Calculated properties

hafnium dioxide (Pbcn, No. 60) was studied in r²SCAN+U, where its average volume per atom equals 12 Å3/atom. When HfO2 (P21/c) is measured, the volume is 11.53 Å³/atom (diffraction). Sr5GeAs2 (Pnma) was studied in r2SCAN meta-GGA, where its average volume per atom equals 34 Å3/atom. Within r²SCAN+rVV10, niobium manganese phosphide (Nb3MnP4) (P-6m2, No. 187) is found to have an average volume per atom of 15 Å3/atom. lithium ozonide (Cmcm, No. 63) was studied in r²SCAN+rVV10, where its average volume per atom equals 9 Å3/atom. Measurements on LiO3 (Imm2) find a volume of 9.78 Å³/atom (diffraction). Within r²SCAN+rVV10, AlBiSi2 (P1, No. 1) is found to have an average volume per atom of 23 Å3/atom. F8SbV (P-1, No. 2) was studied in r²SCAN+rVV10, where its average volume per atom equals 13 Å3/atom. the Fe-Pd-Al compound Fe3Pd4Al8 (I4/mmm, No. 139) was studied in r2SCAN meta-GGA, where its average volume per atom equals 14 Å3/atom. GeSi5W3 (P-4m2, No. 115) was studied in r2SCAN meta-GGA, where its average volume per atom equals 14 Å3/atom. Within r²SCAN+rVV10, BaGe2NbN5 (R3m) is found to have an average volume per atom of 13 Å3/atom. Li7CrN4 (P-43m) was studied in r2SCAN meta-GGA, where its average volume per atom equals 9 Å3/atom. gold molybdenum sulfide (Au2MoS4) (P63/mmc, No. 194) was studied in r²SCAN+rVV10, where its average volume per atom equals 19 Å3/atom. NbGe5 (P4/mmm) was studied in r2SCAN meta-GGA, where its average volume per atom equals 19 Å3/atom. BaC2 (I-4m2) was studied in r2SCAN meta-GGA, where its average volume per atom equals 27 Å3/atom. Within r2SCAN meta-GGA, rhodium tin germanide (Rh2Sn6Ge) (P-3m1, No. 164) is found to have an average volume per atom of 25 Å3/atom. Within r2SCAN meta-GGA, Al4C2Ge (C2/m, No. 12) is found to have an average volume per atom of 16 Å3/atom. iron cobalt boride (FeCo2B) (Pnma, No. 62) was studied in revTPSS, where its average volume per atom equals 9 Å3/atom. Within r²SCAN+rVV10, As2IrMgSe6 (P21, No. 4) is found to have an average volume per atom of 23 Å3/atom. Within r²SCAN+rVV10, gold molybdenum telluride (Au4MoTe4) (Pca21, No. 29) is found to have an average volume per atom of 27 Å3/atom. Within HSE06 hybrid DFT, Na2O7Se2 (C2/c, No. 15) is found to have an average volume per atom of 16 Å3/atom. Within r²SCAN+U+rVV10, manganese tungsten oxide (Mn2WO7) (P-1, No. 2) is found to have an average volume per atom of 10 Å3/atom. Within r²SCAN+rVV10, AlInSSe2 (Cc, No. 9) is found to have an average volume per atom of 26 Å3/atom. Within r2SCAN meta-GGA, CS5SrZr3 (C2/m, No. 12) is found to have an average volume per atom of 20 Å3/atom. dimanganese trioxide (C2/c, No. 15) was studied in r²SCAN+U, where its average volume per atom equals 10 Å3/atom. When Mn2O3 (Ia-3) is measured, the volume is 10.48 Å³/atom (diffraction). N2O7Si (P-1, No. 2) was studied in r²SCAN+rVV10, where its average volume per atom equals 13 Å3/atom. Within r²SCAN+U+rVV10, MnFeGeO4 (Pnma) is found to have an average volume per atom of 12 Å3/atom. the Ta-Fe-Ru compound Ta3FeRu4 (Pbam, No. 55) was studied in r2SCAN meta-GGA, where its average volume per atom equals 15 Å3/atom. Within r²SCAN+U+rVV10, GeMnO6Te (P3, No. 143) is found to have an average volume per atom of 11 Å3/atom. manganese ruthenium germanide (MnRu3Ge6) (Pcc2, No. 27) was studied in r2SCAN meta-GGA, where its average volume per atom equals 15 Å3/atom. molybdenum silver silicide (MoAgSi2) (P21/m, No. 11) was studied in r2SCAN meta-GGA, where its average volume per atom equals 15 Å3/atom. lanthanum nickel titanium nitride (La4NiTi2N7) (Immm, No. 71) was studied in r2SCAN meta-GGA, where its average volume per atom equals 15 Å3/atom. Within r²SCAN+rVV10, sulphur (R-3, No. 148) is found to have an average volume per atom of 23 Å3/atom. When S (R-3) is measured, the volume is 24.10 Å³/atom (diffraction). Sc5MgSi (P21/m) was studied in r2SCAN meta-GGA, where its average volume per atom equals 23 Å3/atom.